Calculated properties

crystal & space group & case & measured & theory & remark & result \\
\hline
FeS & P63/mmc & - & FeS (P-62c): volume 15.10 Å³/atom (diffraction) & revTPSS & - & volume 12.0 Å³/atom \\
HfTaTiO$_{6}$ & Imm2 & - & - & r2SCAN & - & density 9.147 g/cm³; mean distance to the nearest neighbour 2.109 Å; mean distance from the Ta site to its 8 nearest neighbours 2.110 Å \\
Zn$_{2}$SSe & R3m & +0.8% axial strain in the [0001] direction & - & PBEsol & - & lattice constant a 3.880 Å; lattice constant c 19.22 Å; density 4.809 g/cm³; mean distance to the nearest neighbour 2.355 Å; shortest distance from S to its first shell of neighbours 2.324 Å; longest distance from S to its first shell of neighbours 2.356 Å \\
Zn6SeS2Te3 & P31m & +0.8% biaxial strain in the (0001) plane & - & PET-OMat-S (machine-learned potential) & - & lowest optical phonon at the zone centre (negative if imaginary) 45.57 cm⁻¹ \\
OsFeSb$_{3}$As & Pm & - & - & SevenNet-l3i5 (machine-learned potential) & - & lowest optical phonon at the zone centre (negative if imaginary) 69.62 cm⁻¹ \\
Ag$_{5}$LiF$_{6}$ & P$\bar{3}$m1 & - & - & SevenNet-0 (machine-learned potential) & - & energy of formation -1.28 eV/atom \\
CoMn2SnO6 & R3 & - & - & r2SCAN+rVV10 & doubtful: it includes the strain energy of another functional's geometry & energy of formation -1.80 eV/atom \\
NaSnN & P63mc & -1% uniaxial strain along [0001] & - & GW (G0W0 from PBE) & - & computed band gap 1.65 eV \\
TaNbN2 & P-3m1 & - & - & r2SCAN+rVV10 & - & density of states within about 0.2 eV of the Fermi level 0.177 states/eV per atom \\
MnBr$_{2}$ & C2/m & biaxially strained by +1.6% in the (001) plane, cell otherwise fixed & unstrained MnBr2 (CdI2 type, P-3m1): ordered moment 5 μB (for Mn) & HSEsol & - & largest spin moment on one atom 4.556 μB \\
monoclinic ZrO$_{2}$ & P2$_{1}$/c & +1.2% axial strain in the [100] direction & - & PBEsol & - & longest distance from Zr to its first shell of neighbours 2.257 Å; mean transverse strain -0.299 % \\
NaBiZr$_{2}$O$_{6}$ & P4/mmm & - & - & PBE & - & energy of formation -2.43 eV/atom \\
Mn$_{3}$GeC$_{2}$ & P6$_{3}$/mmc & - & - & PBE & - & lattice constant a 2.928 Å; lattice constant c 16.57 Å \\
Sn$_{2}$ZrTiO$_{6}$ & P4mm & - & - & PBE & - & mean electron mass 0.35 m_e \\
Ba4BiSb & I4mm & -1% biaxial strain in the (001) plane & - & PBEsol & doubtful & density of states within about 0.2 eV of the Fermi level 0.702 states/eV per atom \\
ZrTiSn$_{2}$ & Pmn2$_{1}$ & -1.5% (010) biaxial strain & - & PBEsol & - & computed band gap 0.00 eV \\
Pt$_{6}$GeSi$_{2}$ & P$\bar{6}$ & +3% (0001) biaxial strain & - & r2SCAN & - & volume 15.0 Å³/atom \\
Hf$_{3}$SnO$_{8}$ & P$\bar{4}$m2 & - & - & GW (G0W0 from PBEsol) & - & computed smallest direct gap 4.322 eV \\
Fe$_{21}$In$_{2}$P$_{6}$ & Fm$\bar{3}$m & - & - & PBE & - & net moment 1.45 μB/atom \\
Sc$_{7}$AlN$_{8}$ & C2/m & +0.5% axial strain in the [010] direction & - & PBEsol & - & longest distance from N to its first shell of neighbours 2.278 Å; mean transverse strain -0.097 % \\
NbAs & I41md & -2% biaxial strain in the (110) plane & - & PBEsol & - & energy relative to the unstrained cell 19.54 meV/atom; mean in-plane stress, positive in tension -9.173 GPa \\
Cd$_{4}$CuGaO$_{6}$ & P2/m & - & - & PBEsol & - & energy of formation -1.06 eV/atom \\
InPS4 & I-4 & - & refractive index 2.4518 (at 577 nm, along c) & PBE & - & lowest optical phonon at the zone centre (negative if imaginary) 76.37 cm⁻¹; mean electronic relative permittivity 5.356; long-wavelength refractive index (mean over directions) 2.314; birefringence (extraordinary less ordinary index) 0.084 \\
CsKBr$_{2}$ & P$\bar{3}$m1 & +1.5% (0001) biaxial strain & - & r2SCAN & - & computed smallest direct gap 4.866 eV \\
MoAg & P-6m2 & - & - & PBEsol & - & lowest optical phonon at the zone centre (negative if imaginary) 97.24 cm⁻¹ \\
NaSrGa$_{6}$ & P4/mmm & - & - & PBE & - & volume 21.6 Å³/atom \\
Ga4Al4P3As5 & Pm & - & - & PW91 & - & hole mass (harmonic mean over directions) 0.239 m_e \\
Zn$_{4}$SnSiO$_{8}$ & F$\bar{4}$3m & shear strain of +2.4% between the [110] and [001] directions & - & rigid-ion Morse (force field) & - & energy relative to the unstrained cell 1.543 meV/atom; shear stress 1.971 GPa \\
trigonal Te & P3$_{1}$21 & at p = 1.5 GPa & - & PBE+D3(BJ) & - & lowest optical phonon at the zone centre (negative if imaginary) 82.28 cm⁻¹ \\
InGa$_{2}$N$_{3}$ & P6$_{3}$mc & +3% strain along [11$\bar{2}$0], no Poisson relaxation & - & r2SCAN & - & energy relative to the unstrained cell 9.768 meV/atom; uniaxial stress, positive in tension 7.998 GPa \\
Ag & R$\bar{3}$m & - & Ag (Fm-3m): volume 17.05 Å³/atom (293 K, diffraction) & rev-vdW-DF2 & - & volume 17.5 Å³/atom \\
Fe$_{4}$Ni$_{3}$ & Immm & -3.6% (001) biaxial strain & - & MEAM (force field) & - & volume 11.1 Å³/atom \\